Simulation summary

| Crystal | Space group | Case | Method | Remark | Result | measured |
|---|---|---|---|---|---|---|
| Hf2Zr2Cr3Fe5 | P63/mmc | - | DFT-PBE | - | a-axis lattice constant 4.943 Å; lattice parameter c 16.44 Å | - |
| Cs3Bi | P63/mmc | - | DFT-r2SCAN | - | mass per unit volume 4.592 g/cm3; ⟨dNN⟩ 3.960 Å; a-axis lattice constant 8.838 Å; lattice parameter c 6.497 Å; mean distance d_avg of the 6 nearest atoms from the Bi site 3.971 Å | Cs3Bi (cubic, Fd-3m): density = 5.01 g/cm³ (calculated from crystal structure) |
| zinc-blende CdTe | - | under biaxial strain of -2.4% in the (001) plane | DFT-PBE | - | computed VBM–CBM gap 0.56 eV | unstrained CdTe (β, F-43m): band gap = 1.44 eV (300 K) |
| indium gallium aluminum nitride (InGa2Al3N6) | P3m1, #156 | [0001] axis strained uniaxially by -3% | mBJ | - | harmonic mean of the directional hole effective masses 0.997 m_e | - |
| B2NAs | R3m, #160 | - | PET-MAD-S 1.6 (machine-learned potential) | - | enthalpy of formation 0.08 eV/atom | - |
| RuCuAl4 | I422 | - | DFT-PBE | - | enthalpy of formation -0.32 eV/atom | - |
| SnGeSi5C5 | Cm, #8 | under biaxial strain of -2% in the (001) plane | vdW-DF-cx | - | DOS within ~0.4 eV of EF 0.141 states/eV per atom | - |
| hafnium vanadium titanium oxide (HfVTi2O8) | P422, #89 | - | DFT-PBE | - | total magnetic moment per atom 0.08 μB/atom | - |
| ordered Sn0.0625Ge0.0625Si0.875 | P-42m, #111 | - | DFT-PBEsol | - | min. optical phonon freq. at Γ (imag. as negative) 79.50 1/cm | - |
| BaPbSn2O6 | P4/mmm | +2.4% shear strain between [100] and [001] | HSE06@PBE | - | computed VBM–CBM gap 2.85 eV | - |
| MnWSn intermetallic | P63/mmc, #194 | cell parameters taken from MnFeSn | DFT-PBE | - | total magnetic moment per atom 0.66 μB/atom | - |
| GaAl2B3N6 | Amm2, #38 | - | PET-OMAD-S+D3(BJ) (machine-learned potential) | without LO-TO splitting | highest phonon wavenumber at q = 0 (without LO–TO splitting) 1282 1/cm | - |
| MoReS2Se2 | Cm | -0.8% biaxial strain in the (100) plane | DFT-PBE | - | computed VBM–CBM gap 0.00 eV | - |
| SnO | - | sheet, +1% biaxial strain in its plane | DFT (LDA) | - | VBM depth below vacuum 5.64 eV | - |
| palladium mercury cobalt oxide (Pd2HgCoO4) | C2/m, #12 | - | DFT (LDA) | - | DOS within ~0.2 eV of EF 0.481 states/eV per atom | - |
| HgZn7SeTe7 | Pm, #6 | under uniaxial strain of +2% in the [001] direction, other dimensions fixed | DFT-r2SCAN | - | harmonic mean of the directional hole effective masses 0.261 m_e; total energy per atom referenced to zero strain 3.390 meV atom⁻¹; stress along the uniaxial loading direction (positive for tension) 1.927 GPa | - |
| calcite-type FeBO3 | R-3c | spins alternating (0001) planes | DFT-r2SCAN | - | maximum site-projected spin moment 4.109 μB; energy relative to the ferromagnetically initialized state -169.6 meV per Fe atom | FeBO3 (R-3c): ordered moment = 4.7 μB (for Fe, 77 K) |
| copper bismuth oxide (CuBiO3) | R-3c, #167 | under an applied pressure of 6 GPa | DFT-PBEsol | - | a-axis lattice constant 5.490 Å; lattice parameter c 14.26 Å; mass per unit volume 8.579 g/cm3; ⟨dNN⟩ 1.932 Å | - |
| NaH | Fm-3m | - | WC | - | computed VBM–CBM gap 3.66 eV | - |
| Na3VAs2Cl2 | Fmm2 | at 2 GPa | GW (G0W0@PBE) | - | computed Eg (direct) 1.403 eV | - |
| BaCaZr2O6 | P4/mmm | - | DFT-PBEsol | - | relative energy vs. the Amm2 polymorph 21.79 meV atom⁻¹ | - |
| Cs4WSeO6 | P3, #143 | - | DFT (LDA) | - | enthalpy of formation -1.87 eV/atom | - |
| iridium platinum silicide (IrPtSi2) | P21/m, #11 | - | DFT (LDA) | - | DOS within ~0.2 eV of EF 0.134 states/eV per atom | - |
| Cu2GaAlO4 | C2/m | - | MACE-MPA-0 (machine-learned potential) | - | cell volume per atom 10.9 Å³/atom | - |
| hexagonal Ge2Sb2Te5 | P-3m1, #164 | - | rev-vdW-DF2 | - | enthalpy of formation -0.11 eV/atom | formation enthalpy = -96.16 kJ/mol (layered tetradymite-like, 298 K, silver-saturated, extrapolated from 455-505 K, EMF of galvanic cells) |
| cadmium mercury selenide (CdHg5Se6) | C2, #5 | - | DFT-PBE | - | cell volume per atom 28.6 Å³/atom | - |
| BC2N | P2221, #17 | [001] axis strained uniaxially by +2% | GW (G0W0@PBE) | - | computed Eg (direct) 3.671 eV | - |
| InSc3O6 | R3 | - | DFT (LDA) | - | computed Eg (direct) 3.929 eV | - |
| ordered GaSe0.5S0.5 | P-6m2, #187 | - | r2SCAN+D4 | - | G_VRH 20.51 GPa; polycrystalline Young's modulus (Hill) 50.91 GPa; c11 112.4 GPa; c12 29.14 GPa; c13 8.98 GPa | - |
| aluminum tantalum oxide (AlTaO4) | P-4m2, #115 | under an applied pressure of 8 GPa | DFT-r2SCAN | doubtful | electron effective mass 0.87 m_e | - |
| Fe2MnNi2 | I4mm | - | PET-OMat-S (machine-learned potential) | - | c44 107.2 GPa; Poisson's ratio from the Hill-averaged bulk and shear moduli 0.259; polycrystalline longitudinal sound velocity 5.149 km/s; transverse sound velocity vt of the polycrystalline aggregate 2.938 km/s; Debye temperature from elastic constants 433.0 K | - |
| bismuth niobium oxide (BiNbO4) | Cmmm, #65 | - | mBJ | - | computed Eg (direct) 1.984 eV | BiNbO4 (P-1): optical gap = 3.36 eV (at an unstated temperature, by diffuse reflectance, on a polycrystal) |